1. C6H6N4O2 in P-1, No. 2, (100) in-plane biaxial strain of -2%: r2SCAN+D3(BJ) (remark: doubtful) harmonic mean of the directional hole effective masses 4.132 m0
2. Ir2PtAl3 in P4/mmm: hybrid DFT (HSE06) D(E) averaged from about 0.2 eV below to about 0.2 eV above E_F 0.151 states/eV per atom
3. silver calcium chloride (Ag2CaCl4) in C2/m, No. 12: PET-OMAD-S (machine-learned potential) Voigt–Reuss–Hill shear modulus 7.56 GPa, Hill-averaged Young's modulus 20.52 GPa, ν_H 0.357, aggregate compressional wave velocity V_P 3.000 km s⁻¹, S-wave velocity of the polycrystalline material 1.416 km s⁻¹, Debye temperature from elastic wave velocities 162.2 K
4. Ga4Al3NAs6 in R3m, No. 160: PET-OMat-S (machine-learned potential) (remark: without LO-TO splitting) top zone-centre optical mode 557 cm⁻¹
5. V2PSe2 in R-3m, No. 166, using the Ti2PSe2 cell parameters: r2SCAN+D3(BJ) magnetic moment per atom 0.44 μB per atom
6. intermetallic PtHg5 in P-62m, No. 189: MACE-MPA-0 (machine-learned potential) (remark: doubtful: it relaxed to a cell whose proportions differ from the given one's by over 8%) formation energy from the elements 0.17 eV per atom
7. In2AlGaS4 in C2, at 6 GPa: DFT (LDA) computed band-gap energy 0.00 eV
8. Cr6IrRh in Pm-3, +1% biaxial strain in the (001) plane: DFT (r2SCAN) (remark: doubtful) total energy per atom referenced to zero strain 3.704 meV per atom
9. fluorite TiO2 in Fm-3m, No. 225: DFT (r2SCAN) formation energy from the elements -3.10 eV per atom; vs lab value: TiO2 (phase not stated): formation enthalpy = -939.7 kJ/mol (298.15 K)
10. hanawaltite (Hg7O3Cl2): DFT-PBEsol cell volume per atom 22.1 Å^3/atom; vs lab value: volume = 22.02 Å³/atom (diffraction)
11. BiNi2GaO6 in R3, -2.4% biaxial strain in the (11-20) plane: DFT (r2SCAN) computed band-gap energy 0.15 eV
12. Cu6NAsBi2 in Fm-3m, No. 225: DFT-PBEsol formation energy from the elements 0.35 eV per atom